First-principles data

| Formula | Space group | System | Functional | Remark | Formation energy [eV atom⁻¹] | experiment |
|---|---|---|---|---|---|---|
| Ge1 Sb4 Sn1 Te8 | No. 8 | - | revTPSS | doubtful: it includes the strain energy of another functional's geometry | -0.1 | - |
| erniggliite (Tl2As2SnS6) | - | - | DFT-PBE | - | -0.3 | - |
| Mg2TiGeSe6 | R3 | - | DFT-PBE | - | -0.8 | - |
| Si1 V1 W1 | No. 107 | - | DFT-PBE | - | -0.2 | - |
| Nb1 Si2 Zr1 | No. 26 | - | revTPSS | doubtful: it includes the strain energy of another functional's geometry | -0.9 | - |
| Co2 Ti1 | No. 194 | - | DFT-PBEsol | - | -0.4 | - |
| Cu1 Ni2 Sn1 | No. 216 | - | r²SCAN+rVV10 | doubtful: it includes the strain energy of another functional's geometry | 0.0 | - |
| Cu3 Ni2 | No. 12 | - | DFT (r2SCAN) | - | 0.0 | - |
| Hf3ZrSe8 | P-4m2 | - | MACE-MPA-0 (machine-learned potential) | - | -1.0 | - |
| Cd4 S2 Se1 Te1 | No. 156 | P3m1 atomic arrangement with 10% mixed pairs | DFT-PBE | doubtful: it includes the strain energy of another functional's geometry | -0.6 | - |
| C2 Si1 Sn1 | No. 156 | P3m1 atomic arrangement with 12% mixed pairs | PET-OMat-S (machine-learned potential) | - | 0.4 | - |
| Pt1 S4 Sn1 | No. 156 | - | PBE+D3(BJ) | - | -0.5 | - |
| wurtzite BN | - | - | DFT (LDA) | doubtful: it includes the strain energy of another functional's geometry | -1.6 | formation enthalpy -262 kJ/mol, or -1.36 eV/atom (w-BN (wurtzitic), 298 K, derived from measured w-BN to h-BN transformation enthalpy, differential scanning calorimetry) |
| Hf1 I8 Zr1 | No. 3 | - | PBE+D3(BJ) | - | -1.3 | - |
| Na3CuI4 | R-3m | - | PET-OMat-S (machine-learned potential) | - | -1.0 | - |
| Hf4 Si5 Ti4 | No. 65 | - | MACE-MPA-0 (machine-learned potential) | doubtful: it relaxed to a cell whose proportions differ from the given one's by over 8% | -0.3 | - |
| GeSnPSb | R3m | - | PET-MAD-S 1.6 (machine-learned potential) | doubtful: it includes the strain energy of another functional's geometry | 0.2 | - |
| K2Na2PBr | P4mm | - | DFT-PBEsol | doubtful: it includes the strain energy of another functional's geometry | -0.8 | - |
| Co1 Ti1 | No. 221 | - | WC | - | -0.4 | formation enthalpy -82.6 kJ/mol (298 K, direct synthesis calorimetry) |
| C5 Nb1 Si4 | No. 156 | - | optB88-vdW | doubtful: it includes the strain energy of another functional's geometry | -0.1 | - |
| TiWN2 | P4/mmm | - | WC | doubtful: it includes the strain energy of another functional's geometry | -0.9 | - |
| Hf3 Nb1 Se8 | - | nanosheet | PW91 | doubtful: it includes the strain energy of another functional's geometry | -1.2 | - |
| Au2CuSn3 | Cm | - | DFT-PBEsol | - | -0.2 | - |
| Hf1 O6 Si2 | No. 21 | - | RPBE | doubtful: it includes the strain energy of another functional's geometry | -2.7 | - |